DFT results

Crystal	Space group	System	Method	Remark	Result	experiment
MnP-type PtSi	-	-	PET-OMAD-S (machine-learned potential)	-	average volume per atom 14.9 Å3/atom	volume 14.95 Å³/atom (diffraction)
Ga5NAs4	R3m, no. 160	-	GGA-PBE	-	formation energy -0.18 eV per atom	-
cuprite Cu2O	-	+1.5% [111] uniaxial strain	PBE+U	-	average volume per atom 13.9 Å3/atom	unstrained Cu2O (Pn-3m): volume 12.96 Å³/atom (diffraction)
NiW2	Fm-3m	-	GGA-PBEsol	doubtful	Fermi velocity averaged over the Fermi surface 3.631 10⁵ m/s	-
TaNb7C8	P2/m, no. 10	biaxial ε∥ = -1%, (001) plane	GGA-PBEsol	-	D(E) averaged from about 0.4 eV below to about 0.4 eV above EF 0.347 states/eV per atom; energy difference ΔE with respect to the unstrained lattice 4.480 meV/atom; mean in-plane normal stress in the tension-positive convention -6.442 GPa	-
ZnSnO2	I4mm, no. 107	-	PBEsol+D3(BJ)	-	average volume per atom 15.5 Å3/atom	-
half-Heusler HfNiSi	-	-	PET-OMat-S (machine-learned potential)	-	Hill shear modulus 94.28 GPa; Hill Young's modulus EH 236.3 GPa; elastic stiffness constant C11 293.8 GPa; elastic stiffness constant C12 92.59 GPa; elastic stiffness constant C44 90.29 GPa; Voigt-Reuss-Hill Poisson ratio ν_VRH 0.253	-
Fe2Co4PbSi	R-3m, no. 166	-	GGA-PBE	-	net magnetization 1.18 Bohr magnetons per atom	-